Computed values

Task: estimate the r²SCAN result for rhombohedral KCO3 in #167 (remark: without LO-TO splitting).
Answer: maximum zone-center phonon frequency (no LO-TO splitting) 1444 cm-1

Task: estimate the r2SCAN+rVV10 result for rhombohedral PbAs2Te4 in #166 (cell parameters taken from GeAs2Te4) (remark: without LO-TO splitting).
Answer: maximum zone-center phonon frequency (no LO-TO splitting) 204 cm-1

Q: What does PBEsol+D3(BJ) give for trigonal Sr3S2Te in #164 (remark: without LO-TO splitting)?
A: The maximum zone-center phonon frequency (no LO-TO splitting) is 254 cm-1.

Q: What does LDA give for rhombohedral ZrTeHBr in #160 (remark: without LO-TO splitting)?
A: The maximum zone-center phonon frequency (no LO-TO splitting) is 1133 cm-1.

Q: What does GGA-PBEsol give for tetragonal LaMnSi in #129 (remark: without LO-TO splitting)?
A: The maximum zone-center phonon frequency (no LO-TO splitting) is 359 cm-1.

Task: estimate the HSE result for cubic WIrTiAl in #216 (remark: without LO-TO splitting).
Answer: maximum zone-center phonon frequency (no LO-TO splitting) 330 cm-1

Q: What does r²SCAN give for SnSiO4 in Cmmm (remark: without LO-TO splitting)?
A: The maximum zone-center phonon frequency (no LO-TO splitting) is 859 cm-1.

Task: estimate the HSE result for monoclinic VTaGe4 in #12 (at p = 20 GPa) (remark: without LO-TO splitting).
Answer: maximum zone-center phonon frequency (no LO-TO splitting) 314 cm-1

Q: What does PBEsol+D4+SOC give for rhombohedral RbK4AgSb2 in #166 (remark: without LO-TO splitting)?
A: The maximum zone-center phonon frequency (no LO-TO splitting) is 194 cm-1.

Q: What does r²SCAN give for monoclinic PbTiO3 in #11 (remark: without LO-TO splitting)?
A: The maximum zone-center phonon frequency (no LO-TO splitting) is 803 cm-1.
In the lab, PbTiO3 (tetragonal perovskite, P4mm) shows a highest zone-centre phonon of 626.8 cm⁻¹ (ceramic, 300 K, unpolarised Raman).

Q: What does GGA-PBEsol give for 4H-SiC (at p = 5 GPa) (remark: without LO-TO splitting)?
A: The maximum zone-center phonon frequency (no LO-TO splitting) is 932 cm-1.
In experiments on SiC (3-layer polytype, F-43m) at ambient pressure, the highest zone-centre phonon is 795 cm⁻¹ (Raman).

Q: What does PET-OMAD-S (machine-learned potential) give for ramsdellite TiO2 in Pnma (at 20 GPa) (remark: without LO-TO splitting)?
A: The maximum zone-center phonon frequency (no LO-TO splitting) is 855 cm-1.
Experiment gives TiO2 (rutile, P42/mnm) at ambient pressure a highest zone-centre phonon of 826 cm⁻¹ (single crystal, B2g mode).